Computed values

r2SCAN+U run on CoBaP2O7 (010) in #2, O termination above O and O finished: surface formation energy = 0.39 J m-2
r2SCAN+rVV10 run on Cr2AgTe4 in #227 finished: volume = 26.6 Å3/atom; vs expt.: volume 26.25 Å³/atom (diffraction)
r2SCAN+rVV10 with HSE06 band edges run on W2MoSe2S4 in P-6m2, Re on Mo's site, in the growth that favours it most finished: E_f(q = +1, EF = E_VBM) = -0.42 eV, E_f(q = 0, EF = E_VBM) = 0.99 eV
HSE06 run on GaAlO3 in R32, (01-12) surface, ending in 2 O over GaAl, from the bulk band edges finished: CBM depth below vacuum = 1.90 eV
r2SCAN with HSE06 band edges run on SnLa2S5 in #55, Al incorporated on the Sn sublattice, in the growth that favours it most (remark: further charges may be stable) finished: E_f(q = +1, EF = E_VBM) = 1.25 eV, E_f(q = -1, EF = E_VBM) = 1.24 eV
HSE06 run on AgLa3SiS7 in #173, N incorporated on the S sublattice, site 6c at 0.12 0.59 0.77 finished: (1+/1-) defect level above the top of the valence band = 0.94 eV, (1+/1-) defect level below the bottom of the conduction band = 1.86 eV
r2SCAN with HSE06 band edges run on ScAlO3 perovskite in Pnma, O vacancy, site 8d at 0.19 0.56 0.69, in the growth that favours it most finished: E_f(q = +2, EF = E_VBM) = -5.77 eV, E_f(q = +1, EF = E_VBM) = -2.45 eV, E_f(q = 0, EF = E_VBM) = 1.46 eV, E_f(q = -1, EF = E_VBM) = 7.33 eV
r²SCAN run on Sr2GaTaO6 in I4/m finished: formation enthalpy = -3.05 eV/atom
r2SCAN+rVV10 run on In2Cu2Te3S in #5, hole self-trapping (remark: no self-trapped carrier was found) finished: self-trapping energy = 0.00 eV
r2SCAN+rVV10 on a learned potential's paths run on chalcopyrite CdSnP2 in I-42d, Cd migration by the interstitial mechanism, charge: 2, path: the easiest finished: migration barrier = 0.36 eV
r2SCAN with HSE06 band edges run on SnSr2O4 in #64, Al incorporated on the Sn sublattice (remark: further charges may be stable) finished: PL band width W(300 K) for electron capture by the 0 state = 0.69 eV
HSE06 run on NiLa4LiO8 (131) in #65, a half-occupied layer of O termination above 2 La, from the bulk band edges finished: CBM depth below vacuum = 2.69 eV
HSE06 run on SnNiMgO4 (101) in #74, a half-occupied layer of Ni termination above Mg, from the bulk band edges finished: CBM depth below vacuum = 1.84 eV
r2SCAN+rVV10 run on ordered ZnTe0.25Se0.75 in #215, hole self-trapping (remark: no self-trapped carrier was found) finished: self-trapping energy = 0.00 eV
r2SCAN with HSE06 band edges run on Ga2SrGe2O8 in #14, La incorporated on the Sr sublattice (remark: further charges may be stable) finished: number of unpaired electrons in the +1 charge state = 0.00, number of unpaired electrons in the 0 charge state = 1
r2SCAN with HSE06 band edges run on In3PO4 in #173, F incorporated on the O sublattice, site 6c at 0.13 0.55 0.62 finished: (1+/1-) defect level above the top of the valence band = 0.59 eV, (1+/1-) defect level below the bottom of the conduction band = 0.59 eV
r²SCAN run on TiAl2 in Cmmm, (131) surface, ending in TiAl2 over TiAl2 finished: surface formation energy = 1.62 J m-2
r2SCAN+rVV10 with HSE06 band edges run on ordered Hg0.25Cd0.75Te in #115, vacancy on the Te sublattice, site 2g at 0 0.5 0.13, in the growth that favours it most finished: defect formation enthalpy with the Fermi energy at midgap = 1.32 eV
r2SCAN with HSE06 band edges run on Bi2TbO4Br in #123, Sn incorporated on the Bi sublattice finished: zero-phonon line for hole capture in charge state -1 = 1.61 eV, Franck–Condon relaxation energy on hole trapping by the -1 charge state = 0.81 eV, mean phonon energy ħω for hole capture at q = -1 = 41 meV, lower limit on the Huang–Rhys factor for hole capture by a center of charge -1 = 19.7, classical energy barrier for hole capture by multiphonon emission at charge -1 = 0.20 eV, PL band maximum ħω_max for radiative capture of a VBM hole in charge state -1 = 0.80 eV
r²SCAN run on InGa2N3 in Cmc21, (100) surface, ending in N over Ga, from the bulk band edges finished: ionisation energy = 6.24 eV
r2SCAN with HSE06 band edges run on GaZnAgS3 in #8, vacancy on the Zn sublattice, in the growth that favours it most (remark: further charges may be stable) finished: defect formation enthalpy with the Fermi energy at midgap = 0.71 eV
r2SCAN+rVV10 with HSE06 band edges run on TaCuRb2Se4 in #70, Ta-on-Cu antisite finished: number of unpaired electrons in the +1 charge state = 1, number of unpaired electrons in the 0 charge state = 0.00, number of unpaired electrons in the -1 charge state = 1
r²SCAN run on Mn5Si3-type Nb5Si3 (10-11), a half-occupied layer of Nb termination above Si finished: surface formation energy = 2.35 J m-2
r2SCAN with HSE06 band edges run on Cu2ScInO4 in P-3m1, Sc vacancy (remark: further charges may be stable) finished: number of unpaired electrons in the -2 charge state = 1, number of unpaired electrons in the -3 charge state = 0.00